We ran PET-MAD-S 1.6 (machine-learned potential) on RbAgPtF6 (space group P312, No. 149) and found that its arithmetic mean of the Voigt and Reuss shear moduli is 4.70 GPa, its Young's modulus E in the Hill approximation is 13.22 GPa, its single-crystal elastic constant C11 is 39.99 GPa, its single-crystal elastic constant C12 is 35.09 GPa, its single-crystal elastic constant C13 is 17.98 GPa and its single-crystal elastic constant C33 is 21.14 GPa.
We ran SevenNet-l3i5 (machine-learned potential) on Fe3Rh (space group Fm-3m, No. 225) and found that its arithmetic mean of the Voigt and Reuss shear moduli is 19.54 GPa, its Young's modulus E in the Hill approximation is 56.67 GPa, its single-crystal elastic constant C11 is 192.5 GPa, its single-crystal elastic constant C12 is 188.2 GPa, its single-crystal elastic constant C44 is 55.23 GPa and its polycrystalline Poisson's ratio ν (Hill average) is 0.450.
We ran MACE-MPA-0 (machine-learned potential) on Sr2AuGa (space group Amm2, No. 38) (remark: doubtful: it relaxed to a cell whose proportions differ from the given one's by over 8%) and found that its arithmetic mean of the Voigt and Reuss shear moduli is 10.78 GPa, its Young's modulus E in the Hill approximation is 28.68 GPa, its polycrystalline Poisson's ratio ν (Hill average) is 0.330, its polycrystalline longitudinal sound velocity is 2.668 km s⁻¹, its v_t (polycrystal) is 1.344 km s⁻¹ and its Debye temperature from elastic wave velocities is 143.2 K.
We ran MACE-MPA-0 (machine-learned potential) on SiSn (space group P63mc, No. 186) and found that its arithmetic mean of the Voigt and Reuss shear moduli is 26.28 GPa, its Young's modulus E in the Hill approximation is 69.91 GPa, its single-crystal elastic constant C11 is 104.7 GPa, its single-crystal elastic constant C12 is 53.58 GPa, its single-crystal elastic constant C13 is 46.84 GPa and its single-crystal elastic constant C33 is 113.7 GPa.
We ran MACE-MPA-0 (machine-learned potential) on Zn2MnPN4 (space group Amm2, No. 38) and found that its arithmetic mean of the Voigt and Reuss shear moduli is 68.77 GPa, its Young's modulus E in the Hill approximation is 181.5 GPa, its polycrystalline Poisson's ratio ν (Hill average) is 0.320, its polycrystalline longitudinal sound velocity is 7.142 km s⁻¹, its v_t (polycrystal) is 3.676 km s⁻¹ and its Debye temperature from elastic wave velocities is 549.1 K.
We ran r²SCAN on BaTaRhO6 (space group P312, No. 149) and found that its arithmetic mean of the Voigt and Reuss shear moduli is 33.64 GPa, its Young's modulus E in the Hill approximation is 90.30 GPa, its single-crystal elastic constant C11 is 188.5 GPa, its single-crystal elastic constant C12 is 100.2 GPa, its single-crystal elastic constant C13 is 60.57 GPa and its single-crystal elastic constant C33 is 101.8 GPa.
When W6PtRh (space group P4/mmm, No. 123) is calculated with MACE-MPA-0 (machine-learned potential), the arithmetic mean of the Voigt and Reuss shear moduli is 70.87 GPa, the Young's modulus E in the Hill approximation is 196.2 GPa, the single-crystal elastic constant C11 is 344.5 GPa, the single-crystal elastic constant C12 is 253.7 GPa, the single-crystal elastic constant C13 is 250.5 GPa and the single-crystal elastic constant C33 is 347.7 GPa.
When Zn4Hg2S5Se (space group P3m1, No. 156) is calculated with Stillinger-Weber (force field), the arithmetic mean of the Voigt and Reuss shear moduli is 25.28 GPa, the Young's modulus E in the Hill approximation is 68.70 GPa, the single-crystal elastic constant C11 is 118.7 GPa, the single-crystal elastic constant C12 is 63.06 GPa, the single-crystal elastic constant C13 is 61.59 GPa and the single-crystal elastic constant C33 is 121.7 GPa.
When NbRuCo (space group P63/mmc, No. 194) is calculated with SevenNet-l3i5 (machine-learned potential), the arithmetic mean of the Voigt and Reuss shear moduli is 14.69 GPa, the Young's modulus E in the Hill approximation is 43.14 GPa, the single-crystal elastic constant C11 is 270.0 GPa, the single-crystal elastic constant C12 is 246.2 GPa, the single-crystal elastic constant C13 is 161.6 GPa and the single-crystal elastic constant C33 is 351.6 GPa.
We ran PET-MAD-S 1.6 (machine-learned potential) on ζ-Ti4N3 and found that its arithmetic mean of the Voigt and Reuss shear moduli is 117.3 GPa, its Young's modulus E in the Hill approximation is 296.5 GPa, its single-crystal elastic constant C11 is 401.8 GPa, its single-crystal elastic constant C12 is 105.2 GPa, its single-crystal elastic constant C13 is 122.3 GPa and its single-crystal elastic constant C33 is 376.8 GPa.
When Ag2CuInS4 (space group Ama2, No. 40) is calculated with PET-OMat-S (machine-learned potential), the arithmetic mean of the Voigt and Reuss shear moduli is 11.24 GPa, the Young's modulus E in the Hill approximation is 31.74 GPa, the highest Γ-point phonon frequency of the simulation cell is 293.9 cm^-1, the total-energy difference E − E(ordered I-4) is 14.05 meV/atom, the polycrystalline Poisson's ratio ν (Hill average) is 0.412 and the polycrystalline longitudinal sound velocity is 3.945 km s⁻¹.
When Hf4S (space group Pm-3m, No. 221) is calculated with MACE-MPA-0 (machine-learned potential), the arithmetic mean of the Voigt and Reuss shear moduli is 59.88 GPa, the Young's modulus E in the Hill approximation is 158.6 GPa, the single-crystal elastic constant C11 is 289.8 GPa, the single-crystal elastic constant C12 is 80.69 GPa, the single-crystal elastic constant C44 is 40.50 GPa and the polycrystalline Poisson's ratio ν (Hill average) is 0.324.
When LuSbO3 (space group R3m, No. 160) is calculated with r²SCAN, the arithmetic mean of the Voigt and Reuss shear moduli is 28.98 GPa, the Young's modulus E in the Hill approximation is 77.41 GPa, the polycrystalline Poisson's ratio ν (Hill average) is 0.336, the polycrystalline longitudinal sound velocity is 4.141 km s⁻¹, the v_t (polycrystal) is 2.060 km s⁻¹ and the Debye temperature from elastic wave velocities is 268.9 K.
When Ca2AlGaN2 (space group I-4m2) is calculated with PET-MAD-S 1.6 (machine-learned potential), the arithmetic mean of the Voigt and Reuss shear moduli is 51.76 GPa, the Young's modulus E in the Hill approximation is 128.1 GPa, the highest Γ-point phonon frequency of the simulation cell is 807.4 cm^-1, the total-energy difference E − E(ordered P4mm) is 8.436 meV/atom, the polycrystalline Poisson's ratio ν (Hill average) is 0.237 and the polycrystalline longitudinal sound velocity is 6.498 km s⁻¹.
We ran GGA-PBEsol on BaZrO3 (space group Pm-3m) (on the lattice of BaNpO3) and found that its arithmetic mean of the Voigt and Reuss shear moduli is 69.30 GPa, its Young's modulus E in the Hill approximation is 164.2 GPa, its single-crystal elastic constant C11 is 173.0 GPa, its single-crystal elastic constant C12 is 43.60 GPa and its single-crystal elastic constant C44 is 72.53 GPa. In experiments on unstrained BaZrO3 (Pm-3m), the Young's modulus is 243 GPa. In experiments on unstrained BaZrO3 (cubic perovskite, Pm-3m), the shear modulus is 103 GPa.
When RhSn2 (space group Pnma) is calculated with MACE-MPA-0 (machine-learned potential), the arithmetic mean of the Voigt and Reuss shear moduli is 27.42 GPa, the Young's modulus E in the Hill approximation is 74.97 GPa, the ΔE relative to Fddd is 61.34 meV/atom, the polycrystalline Poisson's ratio ν (Hill average) is 0.367, the polycrystalline longitudinal sound velocity is 3.767 km s⁻¹ and the v_t (polycrystal) is 1.728 km s⁻¹.